Calculated properties

Crystal & Space group & Case & Theory & Remark & Result & measured \\
\hline
orthorhombic BaRh$_{2}$Ga$_{3}$ & Cmcm, #63 & - & DFT-r2SCAN & - & magnetic moment 0.00 μB/atom & - \\
tetragonal Li$_{2}$ZnSiSe$_{4}$ & I-42m, #121 & - & r2SCAN+rVV10 & or more & maximum eigenvalue of the hole effective-mass tensor 50 m_0 & - \\
rhombohedral NaPb$_{2}$BiO$_{6}$ & R3, #146 & gap: HSE06, wavelength: 1899, pitch: 855, height: 948 & Meep, on r2SCAN with the gap of HSE06 & - & efficiency of one zone of a flat lens at a wavelength of 1899 nm 57 % & - \\
tetragonal In$_{3}$GaSb$_{4}$ & I-42m, #121 & (001) surface plane & r2SCAN+rVV10 & - & surface energy 0.73 J/m2 & - \\
CaAu2O4 & I41/a & - & r2SCAN+U & - & mean atomic volume 13.0 Å3/atom & volume 12.86 Å³/atom (diffraction) \\
BiZnO3 & R3 & temperature: 300 & Boltzmann equation in the hybrid HSE06 & - & mean relative phonon linewidth at room temperature (BTE, HSE06) 8.20 % & - \\
InSiS3 & R-3 & temperature: 300 & Boltzmann equation in PET-MAD, on a structure that the potential relaxed and DFT didn't & - & average lattice thermal conductivity at room temperature from the Boltzmann transport equation with a machine-learned potential 4.35 W m-1 K-1; MLIP-BTE average κ$_{lat}$ at room temperature with no isotope scattering 4.38 W m-1 K-1; mean relative phonon linewidth at room temperature (BTE, machine-learning potential) 1.94 %; proportion of lattice thermal conductivity due to interband phonon tunnelling at room temperature (Boltzmann transport, machine-learned interatomic potential) 3.55 %; Γ$_{4ph}$/Γ$_{total}$ of heat-carrying modes (300 K, BTE, ML potential) 4.5 %; cutoff MFP giving half of the total lattice thermal conductivity at room temperature by the BTE with a machine-learned force field 65.9 nm & - \\
NiMnF6 & R-3 & - & DFT-HSE06 & - & birefringence Δn (λ = 193 nm, HSE06 bands) 0.015; 193 nm refractive index calculated with the HSE06 hybrid functional 1.86 & - \\
Ti$_{4}$GaC$_{3}$ MAX phase & - & - & r2SCAN, quasi-harmonic to first order & - & r²SCAN orientation-averaged coefficient of linear thermal expansion at room temperature 6.6 10⁻⁶/K; r2SCAN average linear TEC in the range 300–1000 K 7.89 10⁻⁶/K; average Grüneisen parameter at room temperature (r2SCAN) 1.38; α$_{V}$ B$_{T}$ (300 K, r²SCAN) 3.56 MPa/K & - \\
HfAs & Cmcm & - & r2SCAN, with independent particles & - & film extinction coefficient at 365 nm 2.23; film refractive index at 365 nm 3.09 & - \\
AgSn2Se3 & Immm & - & r2SCAN+rVV10 & - & formation energy per atom -0.37 eV atom⁻¹ & - \\
tetragonal ZnAu$_{2}$O$_{4}$ & I4$_{1}$/amd, #141 & - & r2SCAN+U & - & mass per unit volume 8.76 g cm⁻³; E$_{hull}$ (compound itself excluded from the hull) 91 meV/atom & - \\
tetragonal NaPrO$_{2}$ & I4$_{1}$/amd, #141 & - & DFT-HSE06 & 4f levels left out & calculated band-gap energy 4.76 eV & - \\
Nd2RhAg & P21/m & - & DFT-r2SCAN & - & mass per unit volume 8.37 g cm⁻³; E$_{hull}$ (compound itself excluded from the hull) -7 meV/atom; density of states at the Fermi level 0.69 per eV per atom & - \\
half-Heusler TiPdSn & F-43m, #216 & - & at 0 K, r2SCAN+rVV10 & - & maximum r$_{ij}$^S 1.23 pm/V; largest n³r at constant strain 122.5 pm/V; clamped (n³r/ε)_max with ε along the field 4.55 pm/V & - \\
tetragonal Mn$_{6}$Ru$_{2}$H & I4/mmm, #139 & - & r2SCAN, with independent particles & - & film extinction coefficient at 193 nm 1.93; film refractive index at 193 nm 0.96 & - \\